Simulation summary

Within PW91, GeO2 [P41212] (at 6 GPa) is found to have an enthalpy relative to the P6222 phase of -161.8 meV atom⁻¹.
BaCu₂IP [I4mm] was studied in PET-OMat-S+D3(BJ) (machine-learned potential) (remark: without LO-TO splitting), where its ω_max(Γ) equals 344 cm^-1.
AlGaIn₂O₆ [R3] (with the lattice vectors of ScIn₂GaO₆) was studied in MACE-MPA-0 (machine-learned potential), where its lowest zone-centre optic mode frequency (negative when imaginary) equals 113.8 cm^-1.
ordered Ge₀.₂₅Si₀.₇₅O₂ [P3m1] was studied in r2SCAN+rVV10, where its V/N equals 17.7 Å3/atom.
HfSi3N4 [P4/mmm] was studied in rSCAN (remark: doubtful: it includes the strain energy of another functional's geometry), where its E_form equals -0.20 eV atom⁻¹.
Within SevenNet-0 (machine-learned potential), Nb₂P₅ [Pnma] ((001) biaxial strain, ε∥ = +1%, ε⊥ = 0) is found to have an energy difference ΔE with respect to the unstrained lattice of 2.683 meV atom⁻¹ and a mean biaxial stress (tension positive) of 2.629 GPa.
In experiments on unstrained O2Zr (Pca21), the volume is 11.28 Å³/atom (diffraction). O₂Zr [Pca2₁] (uniaxial [001] strain of +2.25%) was studied in MACE-MPA-0 (machine-learned potential), where its V/N equals 12.0 Å3/atom.
In experiments on unstrained Fe0.5Co0.5 (B2, Pm-3m), the ordered moment is 3 μB (for Fe, ordered alloy, approximate value, polarised neutron diffraction). B2 CoFe (uniaxial [111] strain of +1%) was studied in WC, where its near-Fermi-level density of states (DOS, window half-width ≈ 0.2 eV) equals 0.757 states/eV per atom, its average electron speed at the Fermi level equals 3.748 10⁵ m/s, its spin polarization P close to the Fermi level equals -58.57 % and its largest local spin magnetic moment μ_spin equals 2.732 μ_B.
CHf₃N₂ [I4/mmm] was studied in revPBE, where its near-Fermi-level density of states (DOS, window half-width ≈ 0.2 eV) equals 0.238 states/eV per atom.
As measured, TiO2 (phase not stated) has a band gap of 3.1 eV (approximate). Within DFT-LDA, TiO2 [P3121] is found to have a theoretical E_gap of 3.22 eV.
Within HSE06 hybrid DFT, LaNaS₂ [R-3m] is found to have a theoretical smallest direct gap of 3.879 eV.
GeLaPt₂Si [Pmm2] was studied in PET-OMat-S (machine-learned potential), where its lowest zone-centre optic mode frequency (negative when imaginary) equals 44.69 cm^-1.
Within GGA-PBEsol, CoIr₂Ru₂ [R3m] is found to have an a of 2.662 angstrom, a c lattice constant of 32.13 angstrom, a D_calc of 16.31 g/cm³, a mean nearest-neighbour (NN) spacing of 2.597 angstrom, a minimum first-shell distance around Co of 2.535 angstrom and a longest Co–X distance (X = first-shell neighbor) of 2.662 angstrom.
Within GGA-PBEsol, Ge₄Ni₃Ru [Pm] (uniaxial [001] strain of +1.2%) is found to have a near-Fermi-level density of states (DOS, window half-width ≈ 0.2 eV) of 0.285 states/eV per atom, an energy difference ΔE with respect to the unstrained lattice of 0.915 meV atom⁻¹ and a uniaxial stress σ (positive in tension) of 1.949 GPa.
Within PBE+D3(BJ), Al₂NP [R3m] ((0001) in-plane biaxial strain of +1%) is found to have an a of 3.479 angstrom, a c lattice constant of 17.28 angstrom, a D_calc of 2.721 g/cm³, a mean nearest-neighbour (NN) spacing of 2.031 angstrom, a minimum first-shell distance around Al of 1.899 angstrom and a longest Al–X distance (X = first-shell neighbor) of 2.071 angstrom.
Within PBE+D3(BJ), nevskite (BiSe) ((0001) in-plane biaxial strain of -3%) is found to have a mean biaxial stress (tension positive) of -2.344 GPa.
Within HSEsol, CNa₄O₆Si [C2] (P = 8 GPa) is found to have a theoretical smallest direct gap of 5.067 eV.
Within r2SCAN+rVV10, TaW2Mo [C2/c] (remark: doubtful: it includes the strain energy of another functional's geometry) is found to have an E_form of -0.08 eV atom⁻¹.
Experiment gives FePd3 (Cu3Au type, Pm-3m) an ordered moment of 2.73 μB (for Fe, 300 K, neutron diffraction and magnetization). FePd₃ [Fm-3m] was studied in vdW-DF, where its near-Fermi-level density of states (DOS, window half-width ≈ 0.2 eV) equals 0.655 states/eV per atom, its average electron speed at the Fermi level equals 3.039 10⁵ m/s, its spin polarization P close to the Fermi level equals -55.19 % and its largest local spin magnetic moment μ_spin equals 3.374 μ_B.
CdGeH₂O₄ [Pm] was studied in HSE06@PBE, where its theoretical smallest direct gap equals 3.210 eV.
Within PBEsol+SOC, InC [Fm-3m] is found to have a near-Fermi-level density of states (DOS, window half-width ≈ 0.2 eV) of 0.519 states/eV per atom and an average electron speed at the Fermi level of 7.794 10⁵ m/s.
ordered Hf₀.₂₅Zr₀.₇₅C [P4/mmm] ((001) in-plane biaxial strain of +0.5%) was studied in GGA-PBEsol, where its (001) out-of-plane strain equals -0.211 %.
Experimentally, Ge3N4 (phase not stated) has a static permittivity of 6.5 (film). Within GGA-PBE, phenacite-type Ge₃N₄ (starting from the P63/m structure) is found to have a static dielectric constant of 10.2.
Within PBE+D3(BJ), Ga4Te2SeS [P3m1] (P3m1 order with 12% unlike pairs) is found to have an energy per atom referenced to the P3m1-ordered phase with 25% unlike pairs of -0.130 meV atom⁻¹.